DFT results

formula; symmetry; case; theory; remark; result; experiment
tetragonal KAs₃ (potassium arsenide); I4/mcm, no. 140; -; r2SCAN; doubtful: it relaxed to a cell whose proportions differ from the given one's by over 8%; "mean electronic dielectric constant ε∞ 7.867; zero-frequency electronic refractive index (directional average) 2.805"; -
monoclinic BiRhI₆ (bismuth rhodium iodide); C2, no. 5; -0.75% uniaxial strain along [100]; rVV10; -; "ΔE vs. the undeformed cell 0.150 meV per atom; uniaxial stress (+ tensile, − compressive) -0.165 GPa"; -
N; C2/c; +2% uniaxial strain along [001]; HSE06+D3(BJ); -; computed smallest direct gap 9.709 eV; N2 (Pa-3): optical gap 8.5 eV (film, 6 K, VUV absorption)
Sc3Se; Cmcm; -; PBEsol; -; ΔEf -0.86 eV atom⁻¹; -
scheelite-type LuVO4; I41/a; at 20 GPa; r2SCAN; -; computed electronic band gap 2.97 eV; LuVO4 (I41/amd) at ambient pressure: band gap 3.8 eV (single crystal)
monoclinic Lu₂Ga₂SiGe₃O₁₄; C2/m, no. 12; -; r2SCAN; -; effective mass of electrons 0.33 m0; -
rhombohedral Mg₃ZnO₄ (magnesium zinc oxide); R-3m, no. 166; +0.8% uniaxial strain along [1-100]; PET-MAD-S 1.6+D3(BJ) (machine-learned potential); -; average volume per atom 9.3 A^3/atom; -
In3AlAs3Sb; Pmm2; at 2 GPa; BEEF-vdW; -; lowest Γ-point phonon frequency excluding acoustic modes (imaginary reported as negative) 32.22 1/cm; -
Hg2WO4; C2/c; -; PBEsol; -; maximum zone-centre vibrational frequency of the computational cell 886.6 1/cm; -
hexagonal Au-Cu compound AuCu₅; P-62m, no. 189; -; PBEsol; -; computed electronic band gap 0.00 eV; -
orthorhombic SrPb₄Se₅ (strontium lead selenide); Immm, no. 71; -; r2SCAN; -; "lattice parameter a 4.386 angstrom; cell parameter along the b axis 6.196 angstrom; unit-cell edge length c 21.94 angstrom; crystallographic density Dx 7.304 g cm⁻³; mean nearest-neighbour distance 3.093 angstrom; mean bond length at the Se site for 6-fold coordination 3.101 angstrom"; -
monoclinic Zn₂Cd₂OTe₃; C2, no. 5; -; MACE-MPA-0 (machine-learned potential); -; "polycrystalline shear modulus in the Voigt-Reuss-Hill approximation 17.34 GPa; E_Hill 46.47 GPa; Voigt-Reuss-Hill Poisson ratio ν_VRH 0.340; longitudinal wave velocity of the polycrystalline aggregate 3.499 km/s; speed of sound (shear waves, polycrystal) 1.722 km/s; Debye temperature derived from elastic moduli 192.4 K"; -
hexagonal Sc₂GeTe; P6₃/mmc, no. 194; +2.4% uniaxial strain along [11-20]; MACE-MPA-0 (machine-learned potential); -; lowest Γ-point phonon frequency excluding acoustic modes (imaginary reported as negative) 72.98 1/cm; -
Zr2NS; P63/mmc; on the lattice of Zr2CS; r2SCAN; -; "e-ph resistivity at 300 K (I ∥ ab) 26.20 μΩ-cm; e-ph resistivity at 300 K (I ∥ c) 69.14 μΩ-cm; electron-phonon coupling constant λ 0.730; electron mean free path at 300 K 3.914 nm"; -
monoclinic BaAs₂P; C2/m, no. 12; -; r2SCAN; -; lowest Γ-point phonon frequency excluding acoustic modes (imaginary reported as negative) 55.14 1/cm; -
rhombohedral PbB₂ZrS₆; R-3, no. 148; -; PBEsol; -; average volume per atom 21.6 A^3/atom; -
tetragonal TiNb₂Sb (titanium niobium antimonide); P4₂/mmc, no. 131; -; MACE-MPA-0 (machine-learned potential); -; incompressibility 173 GPa; -
tetragonal Na₄SeS; P4/mmm, no. 123; -; PBEsol; -; "speed of sound (shear waves, polycrystal) 2.697 km/s; Debye temperature derived from elastic moduli 308.0 K"; -
trigonal InGaAlN₃ (indium gallium aluminum nitride); P3m1, no. 156; -; r2SCAN; -; "lattice parameter a 3.263 angstrom; unit-cell edge length c 8.082 angstrom; crystallographic density Dx 5.649 g cm⁻³; mean nearest-neighbour distance 1.941 angstrom; smallest first-neighbour distance of indium 2.086 angstrom; distance from indium to the furthest atom in its first coordination sphere 2.186 angstrom"; -
monoclinic Ta-Ti-Mo-Al compound TaTi₂Mo₃Al₂; C2, no. 5; -; N12; -; D(E) averaged from about 0.2 eV below to about 0.2 eV above EF 1.149 states/eV per atom; -
trigonal Ta₂HfSiC₄; P3m1, no. 156; -; HSE06; -; ΔEf -0.09 eV atom⁻¹; -
monoclinic In₃GaP₂Sb₂; Cm, no. 8; at 2 GPa; MACE-MPA-0 (machine-learned potential); without LO-TO splitting; highest Γ-point phonon frequency 322 1/cm; -
MgCd3Te4; P-4m2; on the lattice of MgZn3Te4; PBEsol; -; lowest Γ-point phonon frequency excluding acoustic modes (imaginary reported as negative) -29.57 1/cm; -
rhombohedral K₂TaNbO₆ (potassium tantalum niobium oxide); R3, no. 146; -; PBEsol; -; "mean electronic dielectric constant ε∞ 3.723; zero-frequency electronic refractive index (directional average) 1.930; birefringence (ne − no) -0.315"; KTa0.5Nb0.5O3 (alloy): refractive index 2.275 (film, at 488 nm)
tetragonal CsRbCaBr₄ (cesium rubidium calcium bromide); I4mm, no. 107; -; PBEsol; -; average volume per atom 39.0 A^3/atom; -
orthorhombic Au₂GeSe₃; Imm2, no. 44; -; HSE06; without LO-TO splitting; highest Γ-point phonon frequency 273 1/cm; -
TlAlPAs; Cc; -; rVV10; -; ΔEf -0.17 eV atom⁻¹; -
cubic V-W compound VW; Fd-3m, no. 227; 2 + 2 superlattice; HSE06; -; computed electronic band gap 0.00 eV; -
tetragonal La-Hf-Zn compound LaHf₂Zn; P4/mmm, no. 123; -; r2SCAN+D3(BJ)-ATM; -; "D(E) averaged from about 0.2 eV below to about 0.2 eV above EF 0.615 states/eV per atom; average Fermi velocity 3.416 10⁵ m/s"; -
cubic W-Mn-Fe-Al compound WMnFeAl; F-43m, no. 216; +2% biaxial strain in the (001) plane, other dimensions held; r2SCAN; -; "mean nearest-neighbour distance 2.553 angstrom; smallest first-neighbour distance of tungsten 2.553 angstrom; distance from tungsten to the furthest atom in its first coordination sphere 2.553 angstrom"; -
CuAu-ordered GaAlAs₂; -; at 8 GPa; PBEsol; doubtful: two programs disagree under PBEsol; c-axis lattice thermal conductivity at 300 K 32.84 W/m·K; Al0.5Ga0.5As (alloy, F-43m) at ambient pressure: thermal conductivity 11 W/(m K) (alloy)
trigonal Ta₃Mo₃Al₂C₄ (tantalum molybdenum aluminum carbide); P3m1, no. 156; -; PET-MAD-S 1.6 (machine-learned potential); -; ΔEf -0.30 eV atom⁻¹; -